First-principles data

Cs2SnBr4Cl2 in I4/mmm
functional: optB88-vdW
mean atomic volume: 34 Å³/atom

Cu2Al3 in P-3m1
functional: EAM (force field)
mean atomic volume: 14 Å³/atom

KCaF3 fluoroperovskite in Pm-3m
functional: RPBE
mean atomic volume: 19 Å³/atom

zinc-blende AlAs, +0.8% equibiaxial strain in (111)
functional: GFN1-xTB (tight binding)
mean atomic volume: 22 Å³/atom
observed: unstrained AlAs (F-43m): volume = 22.67 Å³/atom (diffraction)

RhPtCu2 in P4/mmm
functional: DFT-PBEsol
mean atomic volume: 13 Å³/atom

ordered Ga0.5Al0.5Sb in P3m1
functional: PET-OMAD-S (machine-learned potential)
mean atomic volume: 29 Å³/atom

HfZrTiN3 in I4mm
functional: PET-OMAD-S (machine-learned potential)
mean atomic volume: 11 Å³/atom

B1 LaS
functional: DFT-PBEsol
mean atomic volume: 24 Å³/atom
observed: volume = 24.24 Å³/atom (diffraction)

B2 MgAg, +3% equibiaxial strain in (001)
functional: DFT (LDA)
remark: doubtful: the k-mesh, or the interpolation on it, may be too coarse
mean atomic volume: 17 Å³/atom
observed: unstrained MgAg (Pm-3m): volume = 18.00 Å³/atom (diffraction)

TaTiC2 in P-6m2
functional: DFT-PBE
mean atomic volume: 13 Å³/atom

CuAl2 in P-3m1
functional: RPBE
mean atomic volume: 15 Å³/atom
observed: CuAl2 (I4/mcm): volume = 14.96 Å³/atom (diffraction)

cubic ZnS
functional: SevenNet-l3i5 (machine-learned potential)
mean atomic volume: 20 Å³/atom
observed: volume = 19.09 Å³/atom (diffraction)

wurtzite InN in P63mc, -1.6% biaxial strain in the (0001) plane
functional: PET-OMat-S (machine-learned potential)
mean atomic volume: 16 Å³/atom
observed: unstrained InN (P63mc): volume = 15.39 Å³/atom (diffraction)

ZrSiC2 in P3m1, -3% equibiaxial strain in (0001)
functional: DFT-PBE
mean atomic volume: 13 Å³/atom

Hf2CN in P-3m1
functional: DFT-PBEsol
mean atomic volume: 12 Å³/atom

Hf2NbCN2 in P3m1
functional: DFT-PBEsol
mean atomic volume: 11 Å³/atom

rock-salt SrS in Fm-3m
functional: MACE-MPA-0 (machine-learned potential)
mean atomic volume: 28 Å³/atom
observed: volume = 27.26 Å³/atom (diffraction)

rock-salt HfC, under 8 GPa
functional: DFT-PBEsol
mean atomic volume: 12 Å³/atom

Na2LiRh3O6 in C2/m
functional: DFT-PBEsol
mean atomic volume: 10 Å³/atom

B3 AlP, +1.2% equibiaxial strain in (001)
functional: PBE+D3
mean atomic volume: 21 Å³/atom

antifluorite Li2O, under 3 GPa
functional: rigid-ion Morse (force field)
mean atomic volume: 8 Å³/atom
observed: Li2O (Fm-3m) at ambient pressure: volume = 8.23 Å³/atom (diffraction)

CuAu-ordered In0.5Ga0.5P in P-4m2
functional: GFN1-xTB (tight binding)
mean atomic volume: 24 Å³/atom

ordered Cd0.5Mg0.5S in P3m1
functional: DFT-PBEsol
mean atomic volume: 24 Å³/atom

Ti in P6/mmm, uniaxial [1-100] strain of +1%
functional: PET-OMAD-S (machine-learned potential)
mean atomic volume: 17 Å³/atom
observed: unstrained Ti (P63/mmc): volume = 17.66 Å³/atom (diffraction)